Simulation summary

According to DFT-LDA, the molybdenum rhenium selenide MoReSe4 [P-6m2] (lattice fixed to that of MoReS4) has a DOS near EF (about ±0.2 eV) of 0.458 states/eV per atom. At the SevenNet-l3i5 (machine-learned potential) level, V6GeSi [Pm-3] (-2.4% uniaxial strain along [001]) shows an elastic strain energy of 2.739 meV atom⁻¹ and a stress along the uniaxial loading direction (positive for tension) of -2.589 GPa. According to PET-OMAD-S+D3(BJ) (machine-learned potential), the mercury zinc selenide HgZnSe2 [P-3m1] has a modulus of rigidity (Hill average) of 10.99 GPa, a Hill-averaged Young's modulus of 29.77 GPa and a νH of 0.355. According to PET-OMAD-S (machine-learned potential), the sodium potassium sulfide Na2KS3 [Amm2] (+1.5% axial strain in the [100] direction) has a cell volume per atom of 24.9 Å^3/atom. At the r2SCAN meta-GGA level, LiInO2 [P63/mmc] shows a me* of 0.33 m0. At the PBE+D3(BJ) level, the tin molybdenum sulfide SnMoS4 [P-6m2] (0.5 GPa) shows an a of 3.363 angstrom, a unit cell dimension c of 11.79 angstrom, a mass per unit volume of 4.933 g/cm^3, an average nearest-neighbour interatomic distance of 2.499 angstrom and an avg. NN distance at the Sn site (6 neighbors) of 2.545 angstrom. According to rigid-ion Morse (force field), MgZnSiO4 [Imma] has a cell volume per atom of 9.5 Å^3/atom. At the DFT-LDA level, PdCo2 [P-3m1] shows a net spin moment of 1.26 μ_B/atom. At the DFT (PBE) level, BaTi2SnS6 [P4/mmm] (at 1 GPa) shows an a of 4.783 angstrom, a unit cell dimension c of 9.486 angstrom, a mass per unit volume of 4.163 g/cm^3, an average nearest-neighbour interatomic distance of 2.569 angstrom, a shortest S–X distance (X in the first shell) of 2.345 angstrom and a distance from S to its farthest first-shell neighbor of 2.398 angstrom. According to DFT (PBE), wurtzite MgO [P63mc] (-1% biaxial strain in the (10-10) plane) has a lowest optical phonon frequency at Γ (imaginary shown as negative) of 187.3 cm^-1 and an ε∞ (isotropic average) of 2.976. When unstrained MgO (rocksalt, Fm-3m) is measured, the electronic permittivity is 2.95 (single crystal, 295 K, infrared reflectance). At the DFT (PBEsol) level, ScCd2VO6 [P4/mmm] shows a cell volume per atom of 11.7 Å^3/atom. According to PET-OMat-S (machine-learned potential), InGaAs2 [P3m1] (-1% biaxial strain in the (0001) plane) has an elastic strain energy of 1.993 meV atom⁻¹ and a mean in-plane stress σ∥ (positive = tensile) of -1.225 GPa. At the r2SCAN meta-GGA level, the copper indium tin oxide CuIn2SnO6 [P-6m2] ((0001) biaxial strain, ε = -0.5%) shows an out-of-plane strain ε⊥ for the (0001) orientation of 0.532 %. At the DFT (PBE) level, the platinum nickel silicide PtNi3Si4 [Pmc2_1] ((001) biaxial strain, ε = +3%) (remark: doubtful) shows an elastic strain energy of 13.85 meV atom⁻¹. According to MACE-MPA-0 (machine-learned potential), the aluminum nitride AlN has a cell volume per atom of 10.7 Å^3/atom. Measurements on it find a volume of 10.43 Å³/atom (diffraction). According to DFT (PBE), KFeSSe [Cc] ((001) biaxial strain, ε = +1.2%) (remark: not the ground state) has a DOS near EF (about ±0.2 eV) of 0.513 states/eV per atom, an electron spin polarization in an energy window around EF of 49.03 %, a maximum site-projected spin moment of 2.207 μ_B, an elastic strain energy of 0.636 meV atom⁻¹ and a mean in-plane stress σ∥ (positive = tensile) of 0.358 GPa.